Computed values

HSE06@PBE gives Na2TeBr6 (Fm-3m) a computed Eg (direct) of 2.799 eV.
PBE0 predicts that 2H-YCuO2 (at 2.5 GPa) has a computed Eg (direct) of 4.952 eV.
r2SCAN gives Ge2BiSbTe5 (#8) a computed Eg (direct) of 0.313 eV.
HSE06 predicts that HgHfI6 (mercury hafnium iodide) (#148) has a computed Eg (direct) of 1.706 eV.
r2SCAN+rVV10 gives MoSe2 (P-6m2) a computed Eg (direct) of 1.553 eV. When MoSe2 (2H, P63/mmc) is measured, the smallest direct gap is 1.6 eV.
HSE06 predicts that SrMgSi (strontium magnesium silicide) (#62) has a computed Eg (direct) of 0.436 eV.
HSE06+D3(BJ) predicts that TlIn3H4Te4 (#1) has a computed Eg (direct) of 1.505 eV.
r2SCAN predicts that ordered Cs0.5Rb0.5S (#44) has a computed Eg (direct) of 2.274 eV.
SCAN predicts that rutile-type zirconia (#136) (at 6 GPa) has a computed Eg (direct) of 4.182 eV. Experimentally, ZrO2 (monoclinic, P21/c) at ambient pressure has a smallest direct gap of 5.3 eV (electron energy loss spectroscopy).
r2SCAN gives Ba2Mg2SeS3 (#25) (under uniaxial strain of +2% in the [001] direction) a computed Eg (direct) of 2.538 eV.
LDA predicts that ScAs3Se6 (#160) has a computed Eg (direct) of 0.636 eV.
HSE06 gives ordered CdBr1.5Cl1.5 (#5) (at 0.5 GPa) a computed Eg (direct) of 3.856 eV.
LDA gives LiZnSBr (#156) (in the LiCdSBr lattice) a computed Eg (direct) of 1.573 eV.
MVS gives PbCdSnSe3 (P3m1) (on the lattice of PbCdSnS3) (remark: doubtful: the gap is so narrow that the bands may be crossed or inverted) a computed Eg (direct) of 0.410 eV.
LDA gives CsLiGeF6 (#149) a computed Eg (direct) of 6.167 eV.
HSE06 predicts that Fr2BaSrF6 (francium barium strontium fluoride) (#225) (biaxially strained by -1% in the (111) plane) has a computed Eg (direct) of 7.440 eV, a strain-induced change in total energy of 0.723 meV per atom and an average in-plane stress (tensile positive) of -0.484 GPa.
HSEsol predicts that cristobalite-type PNO (#24) has a computed Eg (direct) of 7.155 eV.
HSE06 gives Fr3CsPt2H4 (francium cesium platinum hydride) (#38) a computed Eg (direct) of 2.067 eV.
HSE06 gives Mg2CdO3 (magnesium cadmium oxide) (#164) a computed Eg (direct) of 3.794 eV.
r2SCAN+D3(BJ) gives SnH (R-3m) (remark: doubtful: the gap is so narrow that the bands may be crossed or inverted) a computed Eg (direct) of 0.178 eV.
DD-RSH-CAM gives ScIn2N3 (scandium indium nitride) (#44) a computed Eg (direct) of 2.252 eV.
HSE06 predicts that CaPbHf2O6 (calcium lead hafnium oxide) (#44) (biaxially strained by +3% in the (100) plane) has a computed Eg (direct) of 4.478 eV.
HSE12 predicts that In4GaAs4Sb (#160) has a computed Eg (direct) of 0.555 eV.
r2SCAN+SOC gives HfZrGe2O8 (#8) (at 20 GPa) a computed Eg (direct) of 4.910 eV.
LDA gives lithium cyanamide (Li2CN2) (#166) a computed Eg (direct) of 3.979 eV.
PBEsol predicts that Al2CS (#115) (shear strain of +6.75% between the [001] and [110] directions) (remark: doubtful: the gap is so narrow that the bands may be crossed or inverted) has a computed Eg (direct) of 1.200 eV.
HSE06 gives Mg2Hg2S3Se (P3m1) a computed Eg (direct) of 1.162 eV.
DD-r2SCANH predicts that rubidium hexafluorohafnate (Rb2HfF6) (#164) has a computed Eg (direct) of 13.11 eV.
DD-r2SCANH predicts that Ag2VPO6 (C2/m) (-2% biaxial strain in the (010) plane) has a computed Eg (direct) of 3.695 eV.
CAM-B3LYP predicts that CdHg2ZnS4 (cadmium mercury zinc sulfide) (#156) (in the MgHg2ZnS4 lattice) has a computed Eg (direct) of 3.866 eV.
DD-r2SCANH predicts that Sn2Pb2STe2Se (#6) has a computed Eg (direct) of 1.252 eV.
r2SCAN gives In2GeBr2I2 (C2/m) (remark: doubtful: it relaxed to a cell whose proportions differ from the given one's by over 8%) a computed Eg (direct) of 1.740 eV.